RuSi$_2$ (#225) | PET-OMat-S (machine-learned potential) | volume: 15.3 Å³ per atom
RuIn$_3$ (#136), +1.5% [001] uniaxial strain | r²SCAN | volume: 22.7 Å³ per atom
TaVNbCN$_2$ (#38), (010) plane strained biaxially by -3% | PET-OMat-S (machine-learned potential) | volume: 10.6 Å³ per atom
KLuAg8Sb4 (C2/m), at 3 GPa | PET-OMAD-S (machine-learned potential) | volume: 20.5 Å³ per atom
TiW$_3$ (#10), +0.75% [001] uniaxial strain | GGA-PBE | volume: 16.0 Å³ per atom
TaPtS$_2$Se$_2$ (#164), (0001) plane strained biaxially by -0.5% | PBE+D3(BJ) | volume: 19.6 Å³ per atom
Ni$_2$Pt$_2$GeSi$_3$ (#6), +0.8% [010] uniaxial strain | MACE-MPA-0 (machine-learned potential) | volume: 14.2 Å³ per atom
CaZrPd$_2$Pb (#65), at p = 2 GPa | GGA-PBEsol | volume: 20.2 Å³ per atom
Na$_2$BaMgP$_2$O$_8$ (#147), (0001) plane strained biaxially by -2.25% | GGA-PBE | volume: 12.2 Å³ per atom [experimental value: unstrained Na2BaMgP2O8 (P-3): volume = 12.17 Å³/atom (diffraction)]
ZrNi$_5$ (#216) | r2SCAN+rVV10 | volume: 12.0 Å³ per atom
InS (#194), at p = 2 GPa | PBE+D3(BJ) | volume: 24.9 Å³ per atom [experimental value: InS (Pnnm) at ambient pressure: volume = 23.29 Å³/atom (diffraction)]
HfGeO$_4$ (#11) | GGA-PBE | volume: 11.7 Å³ per atom [experimental value: HfGeO4 (I41/a): volume = 10.34 Å³/atom (diffraction)]
Al$_2$NP (#187) | PET-MAD-S 1.6+D3(BJ) (machine-learned potential) (remark: doubtful: it relaxed to a cell whose proportions differ from the given one's by over 8%) | volume: 20.9 Å³ per atom
LaNi$_3$ (#166), +1% [1$\bar{1}$00] uniaxial strain | GGA-PBEsol | volume: 14.7 Å³ per atom [experimental value: unstrained LaNi3 (R-3m): volume = 15.56 Å³/atom (diffraction)]
InGa$_3$SeS$_3$ (#156) | PBE+D3(BJ) | volume: 23.4 Å³ per atom
Hf2CN (P4/mmm) | GGA-PBE | volume: 12.2 Å³ per atom
SnGe$_2$SiO$_8$ (#35), (001) plane strained biaxially by +1% | GGA-PBE | volume: 10.1 Å³ per atom
beta-Ge$_3$N$_4$ | GGA-PBEsol | volume: 12.4 Å³ per atom
Zr$_3$SiO$_8$ (#166) | GGA-PBEsol | volume: 10.4 Å³ per atom
ordered Si$_{0.5}$Ge$_{0.5}$ (#164) | revPBE | volume: 22.4 Å³ per atom
HfWTi$_2$C$_4$ (#12) | GGA-PBE | volume: 10.8 Å³ per atom
2H-Si | GGA-PBE | volume: 20.4 Å³ per atom [experimental value: Si (Fd-3m): volume = 20.02 Å³/atom (300 K, diffraction)]
ordered NbAs$_{0.25}$P$_{0.75}$ (#8), (100) plane strained biaxially by +0.8% | PET-MAD-S 1.6 (machine-learned potential) | volume: 16.5 Å³ per atom
MgZn3O4 (R3m), +3% uniaxial strain along [1-100] | rigid-ion Morse (force field) | volume: 11.8 Å³ per atom
O1-NiO$_2$ (#164), (0001) plane strained biaxially by +1% | LDA | volume: 9.0 Å³ per atom
α-MoB$_2$ (#191) | GGA-PBEsol | volume: 8.6 Å³ per atom [experimental value: volume = 8.36 Å³/atom (diffraction)]
MnFe (#221), +3% [111] uniaxial strain | MEAM (force field) | volume: 12.2 Å³ per atom
Ta3V2N5 (Amm2) | MACE-MPA-0 (machine-learned potential) | volume: 10.1 Å³ per atom
Cs$_2$CuInI$_6$ (#225), at p = 4 GPa | MACE-MPA-0+D3(BJ) (machine-learned potential) | volume: 34.5 Å³ per atom
Zn7S6Se (Imm2) | Stillinger-Weber (force field) | volume: 20.3 Å³ per atom
LaLuAl$_2$O$_6$ (#123), at p = 1.5 GPa | GGA-PBE | volume: 10.4 Å³ per atom
Sr2AsH (P4/mmm), -2% biaxial strain in the (001) plane | PET-OMAD-S (machine-learned potential) | volume: 24.6 Å³ per atom